Calculated properties

[DFT (r2SCAN)] BaCo2Ge2 [I4/mmm]: volume = 20.2 Å³ per atom
[DFT (r2SCAN)] Zr2Nb2Al3 [P6/mmm]: volume = 18.1 Å³ per atom
[DFT (r2SCAN)] Ba2AgC [Pbam]: volume = 36.1 Å³ per atom
[DFT (r2SCAN)] ordered In0.5Ga1.5O3 [Cm]: volume = 11.7 Å³ per atom
[DFT (r2SCAN)] Ag2AlBO4 [P-42m]: volume = 10.8 Å³ per atom
[rev-vdW-DF2] Si8C3F22 [C2]: volume = 15.6 Å³ per atom
[DFT (r2SCAN)] ScMo2N3 [P-1]: volume = 10.9 Å³ per atom
[r2SCAN+U] Mg5V3O8 [R-3m]: volume = 9.6 Å³ per atom
[r2SCAN+rVV10] AgInI2 [P-42_1m]: volume = 38.4 Å³ per atom
[r2SCAN+rVV10] CoPt2Te4 [P3m1]: volume = 23.1 Å³ per atom
[r2SCAN+rVV10] Bi2SnTe5 [P1]: volume = 34.8 Å³ per atom
[r2SCAN+rVV10] Bi [Im-3m], no spin: volume = 30.6 Å³ per atom [measured: Bi (R-3m): volume = 35.39 Å³/atom (diffraction)]
[DFT (r2SCAN)] FeCoAg2 [I4/mmm]: volume = 14.6 Å³ per atom
[DFT (r2SCAN)] In2RuO5 [C2/m]: volume = 12.2 Å³ per atom
[DFT (r2SCAN)] LuSc3O6 [P1]: volume = 12.4 Å³ per atom
[DFT (r2SCAN)] Mo3CrC3 [Pmm2]: volume = 10.7 Å³ per atom